DFT results

[rMS-RPBEl] Ga4AlN2As3 (space group R3m): density of states N(E) averaged over approximately EF ± 0.2 eV = 0.101 states/eV per atom
[r²SCAN+D3(BJ)-ATM] NbWSnP (space group Imm2): density of states N(E) averaged over approximately EF ± 0.2 eV = 0.263 states/eV per atom, mean Fermi velocity ⟨vF⟩ = 4.744 10⁵ m/s
[HSE06] InCu₂Bi (space group Pmmn): atomic volume = 20 Å³/atom
[r2SCAN] CaSiO₂S (space group P4mm): electron band mass = 0.33 m0
[PBEsol] Cd3HgS2Se2 (space group R3m), +2.25% shear strain between [0001] and [11-20]: E_strain = 0.569 meV atom⁻¹, shear stress σs = 0.306 GPa
[HSE12] CsLiS (space group P6̄m2): calculated min. direct gap = 3.797 eV
[r2SCAN] InGaAs2 (space group Cm) (remark: without LO-TO splitting): highest-frequency Γ mode without LO–TO splitting = 249 1/cm
[optB88-vdW] Y2AsTe (space group R-3m): calculated bandgap energy = 0.0 eV
[HSE06] Cs₄AuCuAs₂ (space group C2/m), [100] axis strained uniaxially by -0.75%: calculated min. direct gap = 1.756 eV
[PBEsol] ordered Si₂.₅Ge₀.₅C₂ (space group I4̄m2): heat of formation = 0.0 eV atom⁻¹
[r²SCAN-L] Co₂HfSi₂ (space group I4/mmm), biaxial ε∥ = +3%, (100) plane: calculated bandgap energy = 0.0 eV
[MACE-MPA-0 (machine-learned potential)] BaAu₂Ni (space group R3̄m): second-order elastic constant C44 = 13.68 GPa, ν (Hill average) = 0.313, polycrystalline longitudinal elastic wave velocity vl = 2.829 km s⁻¹, transverse sound velocity vt of the polycrystalline aggregate = 1.476 km s⁻¹, Debye temperature (elastic) = 168.2 K
[PBEsol] RbK₂LaCl₆ (space group R3): second-order elastic constant C33 = 16.07 GPa, second-order elastic constant C44 = 5.81 GPa, ν (Hill average) = 0.354, polycrystalline longitudinal elastic wave velocity vl = 2.952 km s⁻¹, transverse sound velocity vt of the polycrystalline aggregate = 1.404 km s⁻¹, Debye temperature (elastic) = 143.6 K
[HSE06] Cs₂CdSeS (space group Ima2): calculated bandgap energy = 3.0 eV
[HSE06] Ti₆N (space group P3̄1m), biaxial ε∥ = +1%, (0001) plane: density of states N(E) averaged over approximately EF ± 0.2 eV = 0.442 states/eV per atom, E_strain = 3.049 meV atom⁻¹, avg. in-plane stress (+ = tension) = 3.164 GPa
[HSE06] Ge₃S₅Se (space group Cm), biaxially strained by +3% in the (001) plane, cell otherwise fixed: calculated min. direct gap = 1.072 eV
[LDA] ordered Ba₀.₂₅Ca₀.₇₅Te (space group P4/mmm): second-order elastic constant C13 = 12.50 GPa, second-order elastic constant C33 = 99.89 GPa, second-order elastic constant C44 = 15.73 GPa, ν (Hill average) = 0.257, polycrystalline longitudinal elastic wave velocity vl = 3.884 km s⁻¹, transverse sound velocity vt of the polycrystalline aggregate = 2.220 km s⁻¹
[HSE06] BeTe (space group P4₂/mnm): calculated min. direct gap = 2.949 eV [lab value: BeTe (F-43m): smallest direct gap = 4.2 eV]
[HSE06] ScCu2In (space group Fm-3m), on the lattice of GdCu2In: lowest ω_opt(Γ) (< 0 if imaginary) = 83.58 1/cm
[PBEsol] BaSnO3 (space group C2/m): lowest ω_opt(Γ) (< 0 if imaginary) = 55.38 1/cm, ε∞ (isotropic average) = 4.115, long-wavelength refractive index n∞ averaged over polarisation directions = 2.029 [lab value: BaSnO3 (Pm-3m): refractive index = 1.92 (single crystal, at 1800 nm, melt-grown); BaSnO3 (cubic perovskite, Pm-3m): electronic permittivity = 4.3 (single crystal, 300 K, spectroscopic ellipsometry)]
[r²SCAN+rVV10] Cd2Mn2SeTe3 (space group P3m1), on the lattice of Cd2Zn2SeTe3: largest local spin magnetic moment μ_spin = 4.513 μ_B
[HISS] ordered Sn₀.₅Ge₀.₅ (space group F4̄3m): atomic volume = 28 Å³/atom
[PBEsol] KZnSH (space group R3̄m): static dielectric constant ε0 = 8
[v2-sregTM] BaSrPb2Sb2O (space group Imm2): electron band mass = 0.24 m0